Simulation summary

HSE06 hybrid DFT predicts that a (010)-oriented surface of ScBi3Se6 (P21/m) (4.0-Å-thick slab) has an ionization potential of 5.93 eV.

SOGGA predicts that a (010) film of AcLaS4 (film thickness ~8 Å, plane indexed on the ordered lattice, Sc replacing the outermost Ac atoms) has an ionization potential of 4.64 eV.

r2SCAN meta-GGA predicts that a (001)-oriented surface of MgHf2O5 (Cmcm) (10.4-Å-thick slab) has an ionization potential of 5.64 eV.

optB88-vdW gives a (010)-oriented surface of SrZrO3 (C2/c) (10.0-Å-thick slab) an ionization potential of 4.42 eV.

HSE06+D3(BJ) predicts that a sheet of HfPt2Se3Te3 (Cm) (1 layer) (remark: doubtful: this k-mesh is coarse for a metal) has an ionization potential of 4.93 eV.

rev-vdW-DF2 predicts that a (001)-oriented surface of CsLiI2 (P4/nmm) (10.5-Å-thick slab) has an ionization potential of 5.23 eV.

HISS+SOC gives a (010)-oriented surface of HgGeSe (P21/m) (7.9-Å-thick slab) an ionization potential of 4.85 eV.

In the lab, SrTiO3 (cubic perovskite, Pm-3m) shows an ionisation energy of 7.5 eV ((001) face, photoelectron spectroscopy). HSE06 hybrid DFT gives a (10-11)-oriented surface of SrTiO3 (R-3) (13.3-Å-thick slab) an ionization potential of 5.65 eV.